First-principles data

Experiment gives unstrained CoPd (alloy, Fm-3m) an ordered moment of 2 μB (for Co, neutron diffuse scattering).
Task: estimate the PBE result for CoPd [Cmmm] (+2% strain applied along the [001] axis).
Answer: electronic density of states near the Fermi level (within about 0.2 eV) 0.969 states/eV per atom, spin polarization near the Fermi level -75.49 % and max. atomic spin moment m<sub>s</sub> 1.985 μB

Q: What does LDA give for Te-I (+1.5% isotropic strain within the (0001) plane)?
A: The minimum optical phonon frequency ω<sub>min</sub> at the Γ point (imaginary modes negative) is 80.83 cm^-1.

Task: estimate the SevenNet-0 (machine-learned potential) result for Li<sub>2</sub>NbSe<sub>2</sub> [P-4m2] (P-4m2-ordered, unlike-pair fraction 100%) (remark: doubtful: it relaxed to a cell whose proportions differ from the given one's by over 8%).
Answer: V/N 21.9 Å^3/atom

Q: What does r2SCAN give for GeSi2 [P-3m1] (-1% biaxial strain in the (0001) plane)?
A: The electron effective mass m* is 0.27 m_e.

Q: What does PBEsol give for Ru<sub>2</sub>Ni [C2/m] (-1.5% biaxial (001) strain at constant perpendicular cell length)?
A: The electronic density of states near the Fermi level (within about 0.2 eV) is 1.139 states/eV per atom, the strain energy per atom is 13.08 meV atom⁻¹ and the avg. in-plane stress (+ = tension) is -11.36 GPa.

Task: estimate the r2SCAN result for HfTi<sub>3</sub>O<sub>8</sub> [Cmmm] (+3% isotropic strain within the (100) plane).
Answer: unit-cell parameter a 6.479 Å, lattice parameter b 6.800 Å, lattice constant c 6.242 Å, D<sub>calc</sub> 5.435 g/cm3, average nearest-neighbor distance 1.991 Å and minimum first-shell distance around Ti 1.957 Å

In the lab, ZnS (F-43m) shows a highest zone-centre phonon of 276.9 cm⁻¹ (inelastic neutron scattering at room temperature).
Task: estimate the PBE result for 15R-ZnS [R3m] (remark: without LO-TO splitting).
Answer: ω<sub>max</sub>(Γ) 326 cm^-1

Q: What does PBE give for γ-TiAl [P4/mmm] (-1% uniaxial strain along [100])?
A: The electronic density of states near the Fermi level (within about 0.2 eV) is 0.902 states/eV per atom, the avg. Fermi velocity v<sub>F</sub> is 3.716 10⁵ m/s, the strain energy per atom is 0.876 meV atom⁻¹ and the uniaxial stress σ (positive in tension) is -1.696 GPa.

Experimentally, BiCrO3 (C2/c) at ambient pressure has a saturation moment per atom of 0.01 μB (in a saturating field, approximate weak net moment of antiferromagnet, below 120 K).
Q: What does PBEsol give for BiCrO<sub>3</sub> [P4mm] (6 GPa)?
A: The net magnetization is 0.59 Bohr magnetons per atom.

In the lab, unstrained FeP (Pnma) shows an ordered moment of 0.37 μB (for Fe, 4.2 K, Fe II site).
Q: What does PBEsol give for MnP-type FeP [Pnma] (+3% biaxial strain in the (010) plane, other dimensions held)?
A: The max. atomic spin moment m<sub>s</sub> is 0.692 μB, the strain energy per atom is 32.84 meV atom⁻¹ and the avg. in-plane stress (+ = tension) is 15.08 GPa.

Q: What does GLLB-SC give for In<sub>2</sub>GaYN<sub>4</sub> [Pm] (6 GPa)?
A: The electron effective mass m* is 0.17 m_e.

Task: estimate the AM05 result for BaAg<sub>2</sub>O<sub>2</sub> [P-3m1].
Answer: V/N 16.9 Å^3/atom

Q: What does rev-vdW-DF2 give for Pt<sub>3</sub>SSe<sub>5</sub> [P3m1] (-1% strain applied along the [11-20] axis)?
A: The electronic density of states near the Fermi level (within about 0.2 eV) is 0.159 states/eV per atom, the strain energy per atom is 0.717 meV atom⁻¹ and the uniaxial stress σ (positive in tension) is -1.194 GPa.

Experimentally, MnPd (Pm-3m) has a volume of 15.63 Å³/atom (diffraction).
Task: estimate the SevenNet-0 (machine-learned potential) result for CsCl-type MnPd.
Answer: V/N 15.3 Å^3/atom

Q: What does PBE give for TiSi<sub>3</sub>O<sub>8</sub> [C2/m] (remark: without LO-TO splitting)?
A: The ω<sub>max</sub>(Γ) is 862 cm^-1.

Q: What does PBE give for PbSnSSe [P4/mmm] (+2% uniaxial strain along [110])?
A: The strain energy per atom is 3.732 meV atom⁻¹ and the uniaxial stress σ (positive in tension) is 2.121 GPa.